Zn$_{2}$CdLi$_{3}$Sb$_{3}$ (Imm2, #44) by r2SCAN → formation energy -0.46 eV per atom
ZrRu2Zn (Fm-3m) by r2SCAN → formation energy -0.32 eV per atom
ZnSb$_{2}$Br$_{2}$ (R$\bar{3}$m, #166) by rev-vdW-DF2 → formation energy -0.42 eV per atom
LiScRh2 (Fm-3m) by r2SCAN → formation energy -0.61 eV per atom
LiPd2B (Amm2) by r2SCAN → formation energy -0.21 eV per atom
Ga$_{2}$Sr$_{3}$Si$_{2}$ (Immm, #71) by r2SCAN → formation energy -0.59 eV per atom
ZnLiNaS$_{2}$ (Amm2, #38) by r2SCAN → formation energy -1.22 eV per atom
AuPdNb$_{3}$ (I4mm, #107) by r2SCAN → formation energy -0.24 eV per atom
TaB$_{2}$PO$_{8}$ (R3, #146) by r²SCAN+rVV10 → formation energy -2.56 eV per atom
Tc$_{2}$MoB$_{4}$C (P3m1, #156) by r2SCAN → formation energy -0.34 eV per atom
Li3Sn2Cl7 (Cm) by PBEsol → formation energy -1.46 eV per atom
PtCa$_{3}$Sr (I4mm, #107) by r2SCAN → formation energy -0.49 eV per atom
Th$_{2}$SbAs (R$\bar{3}$m, #166) by PBEsol → formation energy -1.15 eV per atom
MgP$_{2}$H$_{4}$ (Pna2$_{1}$, #33) by PBEsol → formation energy -0.16 eV per atom
ZrCsI$_{2}$F$_{5}$ (P2/m, #10) by r²SCAN+rVV10 → formation energy -2.89 eV per atom
PbTl$_{2}$Ca (P4mm, #99) by r2SCAN → formation energy -0.32 eV per atom
Cd$_{3}$La (Cmcm, #63) by r2SCAN → formation energy -0.38 eV per atom
Se$_{2}$Br$_{2}$ (P2$_{1}$/c, #14) by r²SCAN+D4 → formation energy -0.09 eV per atom
WZrSrN$_{3}$ (P3m1, #156) by PBEsol → formation energy -1.05 eV per atom
PbO (Ibam) by r²SCAN+rVV10 → formation energy -1.26 eV per atom; vs experiment: PbO (litharge, P4/nmm): formation enthalpy = -217.3 kJ/mol, or -1.126 eV/atom (298 K)
Zn$_{2}$P$_{2}$Se$_{6}$ (C2/m, #12) by r²SCAN+rVV10 → formation energy -0.38 eV per atom
hexagonal La2O2S (P-3m1) by r2SCAN → formation energy -3.46 eV per atom; vs experiment: formation enthalpy = -1724 kJ/mol (powder, average of compiled experimental values)
Cd(OH)Cl (P63mc) by r²SCAN+rVV10 → formation energy -1.33 eV per atom; vs experiment: formation enthalpy = -498 kJ/mol (powder, 298 K, observed value from the National Bureau of Standards thermochemical tables)
BiTlMgH (P4/nmm, #129) by PBEsol → formation energy -0.12 eV per atom
PdNiGe (P$\bar{6}$2m, #189) by r2SCAN → formation energy -0.40 eV per atom
LaSbO$_{3}$ (I4mm, #107) by r2SCAN → formation energy -2.42 eV per atom
NaCsH$_{2}$ (P4/nmm, #129) by r²SCAN+rVV10 → formation energy -0.30 eV per atom
V$_{3}$TaH$_{4}$ (C2/m, #12) by r2SCAN → formation energy -0.22 eV per atom
In$_{2}$RaO$_{4}$ (Fd$\bar{3}$m, #227) by r2SCAN → formation energy -2.01 eV per atom
double perovskite NbCoSr$_{2}$O$_{6}$ (Fm$\bar{3}$m, #225) by r²SCAN+U → formation energy -2.80 eV per atom
KP2N3F2 (Pnc2) by r2SCAN → formation energy -1.50 eV per atom
LiTcO3 (Pm-3m) by r2SCAN → formation energy -1.68 eV per atom